Calculations on Ga₂Mg₆Mn in P-62m with DFT (PBEsol) (remark: not the ground state) yield a formation energy per atom of 0.0 eV per atom.
With DFT (PBEsol), we obtain for Ba₃In₂Sb₄ in C2/m a formation energy per atom of -0.8 eV per atom.
With DFT (PBEsol), we obtain for Ge₂Mn₂Zr in I4/mmm a formation energy per atom of -0.4 eV per atom.
With MACE-MPA-0 (machine-learned potential), we obtain for PdPt2AgO6 in Cmmm a formation energy per atom of -0.6 eV per atom.
With HSE06 hybrid DFT, we obtain for BaBeHP in P3m1 a formation energy per atom of -0.8 eV per atom.
With r2SCAN meta-GGA, we obtain for As₂Be₂GeP₂Si in P1 a formation energy per atom of -0.3 eV per atom.
With PET-MAD-S 1.6 (machine-learned potential), we obtain for Al₅InSb₆ in Pm a formation energy per atom of -0.3 eV per atom.
Calculations on InGa4PN3Sb in Cm with PET-OMat-S (machine-learned potential) yield a formation energy per atom of -0.1 eV per atom.
Calculations on PbCd3S4 in Cm with N12 yield a formation energy per atom of -0.4 eV per atom.
Calculations on WNi2 in Immm with WC (remark: doubtful: it includes the strain energy of another functional's geometry) yield a formation energy per atom of -0.1 eV per atom.
Calculations on sodium iodate in Pnma with r2SCAN+rVV10 yield a formation energy per atom of -1.1 eV per atom. As measured, it has a formation enthalpy of -481.8 kJ/mol (298.15 K, National Bureau of Standards evaluation of thermochemical measurements).
Calculations on Ga₃Pd₂RhY₃ in P-62m with DFT (PBEsol) yield a formation energy per atom of -0.9 eV per atom.